Simulation summary

compound & space group & theory & remark & result & measured \\
\hline
Ge3N4 & P31c & r²SCAN & - & a-axis lattice thermal conductivity at 300 K (r2SCAN, phonon BTE) 38.85 W/mK; phonon thermal conductivity along b at 300 K from r²SCAN Boltzmann transport calculations 38.85 W/mK; c-axis lattice thermal conductivity at 300 K from the Boltzmann transport equation with r2SCAN 59.02 W/mK; cutoff MFP giving half of the total lattice thermal conductivity at 300 K by the BTE with the r2SCAN meta-GGA 348.2 nm; lattice contribution to the thermal conductivity at 300 K (directional average, single isotope per element, r2SCAN + BTE) 49.62 W/mK; τ$_{4ph}$⁻¹/τ$_{tot}$⁻¹ for heat-carrying modes (r2SCAN-BTE, T = 300 K) 2.9 % & - \\
HfZrSb & P4/nmm & r²SCAN & - & volume per atom 22.2 Å³ per atom & - \\
Zn$_2$Si$_2$As$_3$P & C2 & HSE06 & - & calculated VBM–CBM gap 1.79 eV & - \\
CaFe2O4-type BaHo$_2$O$_4$ & - & HSE06 & 4f levels left out & calculated VBM–CBM gap 4.77 eV & - \\
ZnFeGe$_2$O$_6$ & C2/c & r2SCAN+U & - & incompressibility 112 GPa & - \\
O1-CoO$_2$ & - & r2SCAN+U+rVV10 & - & four-phonon contribution to the total scattering rate of heat-carrying phonons at 300 K (BTE, r2SCAN+U) 5.1 %; thermal-conductivity-weighted median phonon mean free path Λ$_{50}$ at 300 K (Boltzmann transport, r2SCAN with Hubbard U) 106.5 nm; increase in lattice thermal conductivity on full isotopic purification at 300 K (dispersion-corrected r2SCAN+U) 0.24 % & - \\
PdMoO4 & P-1 & r2SCAN+U & - & ρ 5.86 g/cm^3; decomposition energy ΔE$_d$ (compound minus competing phases) 70 meV/atom & - \\
tetragonal SrHfO3 & I4/mcm & HSE06 & - & calculated minimum vertical gap between the valence and conduction bands 5.78 eV & SrHfO3 (Pnma): band gap 6.1 eV (film, spectroscopic ellipsometry) \\